First-principles data

Compound; Space group; Case; Theory; Remark; Result; experiment
monoclinic K₆Cd₆OCl₁₇; C2; -; PBEsol; -; "cell parameter a 22.06 Å; unit-cell edge length b 10.13 Å; cell parameter along the c axis 7.158 Å"; -
CaTlI3; -; Cd substituting for Tl in a sheet, 1 in 6; PBEsol; doubtful; EA 4.0 eV; -
tetragonal Sn₃Sb₂As; I4/mmm; neutral antimony vacancy, 30-atom cell, chemical potentials of the pure elements; PBEsol; -; ΔEf 0.9 eV; -
trigonal ZrPtSe₂Te₂; P3̄m1; chromium-on-platinum substitution, site fraction 1/4; r2SCAN; -; "electronic density of states near the Fermi level (within about 0.4 eV) 0.288 states/eV per atom; spin polarization near the Fermi level 7.40 %; net magnetic moment of the simulation cell (spin only) 2.705 Bohr magnetons; maximum site-projected spin moment 3.075 Bohr magnetons"; -
trigonal KMgSbCl₆ (112̄0) surface; P312; 13.4 Å thin film; r2SCAN+D3(BJ); -; γ_surf 0.2 J m-2; -
Cd8Se7Te; Pm; neutral Se interstitial, 32-atom cell; HSE06; -; "theoretical largest gap near EF 1.178 eV; theoretical occupied-unoccupied gap 1.178 eV"; -
RuFeRhGa; F-43m; -; PBEsol; -; Debye temperature derived from elastic moduli 448.8 K; -
TaCo2Ni; I-4m2; -; PBEsol; without LO-TO splitting; highest phonon wavenumber at q = 0 (without LO–TO splitting) 255 cm-1; -
Cr4SnS8; F-43m; (110) surface, 10.6 Å film; LDA; -; magnetization M 0.8 μB/atom; -
Cu21SiGe2; Immm; -; r2SCAN; -; V/N 12 Å^3/atom; -
monoclinic Ga₇Al₃ (100) surface; C2/m; 14.8 Å thin film; PBEsol; -; γ_surf 0.8 J m-2; -
triclinic InGa₂As₃; P1; tin-on-indium substitution, site fraction 1/6; PBEsol+D3; -; theoretical occupied-unoccupied gap 0.000 eV; -
monoclinic Ca₂LaSbO₆ (001) surface; P2₁/c; 12.3 Å thin film; PBEsol+D3; doubtful: the cells may differ in a second way, such as a distortion that only some of them made, so their differences needn't come from the stated change; VBM depth below vacuum 3.9 eV; -
Au3In2Sb; Cmcm; -; r2SCAN; -; V/N 23 Å^3/atom; -
NaSr4B3N6; Im-3m; neutral Sr interstitial, 28-atom cell; DD-PBE0; -; "theoretical largest gap near EF 1.751 eV; theoretical occupied-unoccupied gap 1.727 eV"; -
monoclinic Pb₃Sn₃SeTe₅; P2/m; bismuth-on-lead substitution (next to 6 Te), site fraction 1/6; HSE06; -; energy of substitution 1.2 eV; -
rhombohedral In₂GaAlO₆; R3̄; -; MS0; -; ΔEf -2.1 eV atom⁻¹; -
Hf2Ti3N4; P-3m1; C substituting for N (site 2 of 2), 1 in 16; PBEsol; -; energy of substitution 1.7 eV; -
monoclinic Cu₂SiTe₃ (010) surface; Cc; 18.7 Å thin film; HISS; doubtful: it includes the strain energy of another functional's geometry; γ_surf 0.6 J m-2; -
tetragonal CaNi₂SiAs; I4mm; neutral arsenic interstitial, 25-atom cell, chemical potentials of the pure elements; LDA; doubtful: it includes the strain energy of another functional's geometry; ΔEf 2.5 eV; -
tetragonal Ir₂RhNiAl₄; P4mm; neutral antisite nickel on the iridium sublattice (8-fold site), supercell of 32 atoms; HSE06; -; electronic density of states near the Fermi level (within about 0.4 eV) 0.258 states/eV per atom; -
AuAg3; Cmcm; (001) surface, 9.4 Å film; EAM (force field); -; γ_surf 0.9 J m-2; -
orthorhombic RbSc₂F₇; Cmmm; -; HSE06; -; conduction-band effective mass 2.31 m₀; -
rhombohedral GeBi₂Te₄; R3̄m; gold-on-germanium substitution, site fraction 1/4; rVV10; -; energy of substitution 0.7 eV; -
monoclinic CsInBr₂ (001) surface; C2/c; 13.3 Å thin film; sX-LDA; -; EA 2.1 eV; -
monoclinic MgZnGa₄O₈; C2/m; neutral gallium vacancy (6-fold site), supercell of 28 atoms; HISS; -; "theoretical largest gap near EF 2.000 eV; theoretical occupied-unoccupied gap 0.000 eV; net magnetic moment of the simulation cell (spin only) 3 Bohr magnetons; maximum site-projected spin moment 0.749 Bohr magnetons"; undoped MgZnGa4O8 (alloy, Fd-3m): band gap 4.75 eV (optical absorption)
orthorhombic Y₂BiSbO₈; Cmmm; -; r2SCAN; -; ΔEf -2.3 eV atom⁻¹; -
tetragonal CaNbPd₆; P4/mmm; -; PBEsol; doubtful; electronic density of states near the Fermi level (within about 0.4 eV) 0.501 states/eV per atom; -
monoclinic CoCu₂Al₄ (100) surface; C2/m; 12.5 Å thin film; PBEsol; -; electronic density of states near the Fermi level (within about 0.2 eV) 0.523 states/eV per atom; -
Ti2WAl; Fm-3m; Zr substituting for Ti, 1 in 16; HSE06; -; electronic density of states near the Fermi level (within about 0.4 eV) 0.501 states/eV per atom; -
monoclinic Ba₂BiSbO₆ (010) surface; -; 12.0 Å thin film; r2SCAN; -; γ_surf 0.9 J m-2; -
orthorhombic Ta₆W₅Mo; Immm; -; EAM (force field); -; bulk modulus 238 GPa; -